DFT results

formula & space group & system & functional & remark & highest Γ-point phonon frequency [1/cm] & expt. \\
\hline
CrNbC2 & Pmm2 & - & DFT-PBEsol & without LO-TO splitting & 610 & - \\
CuAuSb & F$\bar{4}$3m, No. 216 & cell parameters taken from AuSnSb & DFT (r2SCAN) & without LO-TO splitting & 69 & - \\
wurtzite BeS & P63mc & -0.75% biaxial strain in the (11-20) plane & DFT (r2SCAN) & without LO-TO splitting & 615 & - \\
Zr2MoIn & P4/mmm & - & PET-OMat-S (machine-learned potential) & without LO-TO splitting & 213 & - \\
Mg2Sn2P3As & C2 & +0.75% biaxial strain in the (001) plane & hybrid DFT (HSE06) & without LO-TO splitting & 356 & - \\
monoclinic NiP$_{2}$ & - & - & DFT-PBEsol & without LO-TO splitting & 461 & - \\
MoO$_{3}$-II & - & +0.75% axial strain in the [001] direction & rVV10 & without LO-TO splitting & 995 & unstrained MoO3 (orthorhombic alpha, Pnma): highest zone-centre phonon = 996 cm⁻¹ (300 K, micro-Raman) \\
tetragonal PtS & - & -1.5% axial strain in the [100] direction & DFT (r2SCAN) & without LO-TO splitting & 475 & - \\
chalcopyrite SnMgP$_{2}$ & - & - & DFT-PBEsol & without LO-TO splitting & 359 & - \\
ZrGaAl & P4/nmm & - & DFT-PBEsol & without LO-TO splitting & 324 & - \\
AlTiAu$_{2}$ & Fm$\bar{3}$m, No. 225 & - & EAM (force field) & without LO-TO splitting & 203 & - \\
ordered In$_{0.5}$Ga$_{0.25}$Al$_{0.25}$As$_{0.75}$P$_{0.25}$ & Cm, No. 8 & (001)-plane biaxial strain: +2% & DFT-PBEsol & without LO-TO splitting & 337 & - \\
Pd$_{3}$ScMg$_{2}$ & P4/mmm, No. 123 & - & hybrid DFT (HSE06) & without LO-TO splitting & 313 & - \\
Au$_{3}$Na$_{2}$KSbP & R3m, No. 160 & - & DFT (LDA) & without LO-TO splitting & 338 & - \\
NiCaC & P4$_{2}$/mmc, No. 131 & - & DFT (r2SCAN) & without LO-TO splitting & 851 & - \\
InBi & P4/mmm, No. 123 & - & DFT-PBEsol & without LO-TO splitting & 81 & - \\
SnNi$_{3}$N & Pm$\bar{3}$m, No. 221 & +3% equibiaxial strain in (111) & DFT (r2SCAN) & without LO-TO splitting & 477 & - \\
delafossite InCuO$_{2}$ & - & +0.75% axial strain in the [11$\bar{2}$0] direction & DFT-PBEsol & without LO-TO splitting & 655 & unstrained InCuO2 (3-layer polytype, R-3m): highest zone-centre phonon = 678 cm⁻¹ (powder, Raman) \\
B2 CsI & - & - & DFT-PBEsol & without LO-TO splitting & 59 & highest zone-centre phonon = 63.71 cm⁻¹ (measured phonon dispersion) \\
TaCsO$_{3}$ & R$\bar{3}$, No. 148 & - & DFT-PBEsol & without LO-TO splitting & 764 & - \\
Ti3GaC & Cmcm & -2.4% uniaxial strain along [001] & MACE-MPA-0 (machine-learned potential) & without LO-TO splitting & 513 & - \\
Co2RuSi2 & I4/mmm & - & hybrid DFT (HSE06) & without LO-TO splitting & 555 & - \\
PtCu2Ga & P4/mmm & - & hybrid DFT (HSE06) & doubtful: differences from other cells or methods may come from unequal k-meshes, smearings or other settings; without LO-TO splitting & 215 & - \\
Ca2HgZnTe4 & R3m & - & hybrid DFT (HSE06) & without LO-TO splitting & 229 & - \\